Experiment gives Ni (Fm-3m) a Debye temperature of 450 K (low-temperature value). Within LAK, nickel is found to have an elastic Debye temperature θ<sub>D</sub> of 520.6 K. GaVCSn in P3m1 was studied in GGA-PBE, where its DOS near E<sub>F</sub> (about ±0.2 eV) equals 0.604 states/eV per atom, its Fermi velocity averaged over the Fermi surface equals 2.634 10⁵ m/s, its spin polarization near the Fermi level equals 11.79 % and its maximum site-projected spin moment equals 0.219 μ_B. Mg<sub>3</sub>WO<sub>6</sub> in R-3, No. 148 was studied in GGA-PBEsol (remark: doubtful), where its electron band mass equals 1.75 mₑ. In experiments on SiO2 (P42/mnm), the optical gap is 8.75 eV (single crystal, 290 K, optical absorption threshold). stishovite (SiO2) in P42/mnm was studied in r²SCAN, where its calculated energy gap equals 5.97 eV. Within BLYP, BaFe<sub>2</sub>Al<sub>9</sub> in P6/mmm, No. 191 (remark: doubtful) is found to have a DOS near E<sub>F</sub> (about ±0.4 eV) of 0.524 states/eV per atom. Within GGA-PBE, Hf<sub>8</sub>Al<sub>2</sub>C<sub>3</sub>N<sub>3</sub> in P3m1, No. 156 is found to have a mean atomic volume of 14.2 A^3/atom. InBP<sub>2</sub> in P-4m2, No. 115 (+1% (001) biaxial strain) was studied in GW (G0W0@PBE), where its calculated smallest direct gap equals 1.005 eV. Within SevenNet-0 (machine-learned potential), θ-TaN in P-6m2 (+1.5% biaxial strain in the (0001) plane) is found to have a lowest optical phonon frequency at Γ (imaginary shown as negative) of 418.0 cm^-1. La<sub>3</sub>FeAl<sub>2</sub>O<sub>9</sub> in P4/mmm, No. 123 (under 12 GPa pressure) was studied in GGA-PBEsol, where its mean atomic volume equals 10.3 A^3/atom. Within PBE+D3(BJ), Li2ClF in P4/mmm (remark: doubtful; without LO-TO splitting) is found to have an ω<sub>max</sub>(Γ) of 528 cm^-1. Within PET-MAD-S 1.6+D3(BJ) (machine-learned potential), CdZn3S4 in P3m1 is found to have a mean atomic volume of 20.6 A^3/atom. BaAg<sub>2</sub>ZrTe<sub>4</sub> in Cmm2, No. 35 was studied in AM05, where its reciprocal of the direction-averaged inverse hole effective mass equals 0.568 mₑ.